PBEsol run on ZrS2 (Pbca) finished: volume = 19.3 Å³ per atom
SevenNet-l3i5 (machine-learned potential) run on Ba3MgO (Pm-3m, #221) finished: volume = 37.7 Å³ per atom
r2SCAN run on Na4InI5 (Immm, #71) finished: volume = 35.8 Å³ per atom
r2SCAN run on Li2MgCdAs2 (P-4m2, #115) finished: volume = 20.0 Å³ per atom
PET-MAD-S 1.6 (machine-learned potential) run on Mg3Cu2In (P4/mmm) finished: volume = 17.5 Å³ per atom
MS-B86bl run on barium disilicide (P6/mmm, #191), -2% (11-20) biaxial strain finished: volume = 24.4 Å³ per atom [experimental value: unstrained BaSi2 (P6/mmm): volume = 26.87 Å³/atom (diffraction)]
revTPSS run on W3Cr (Fm-3m, #225) finished: volume = 14.5 Å³ per atom
rigid-ion Morse (force field) run on SrMgO2 (P4/nmm, #129) finished: volume = 14.1 Å³ per atom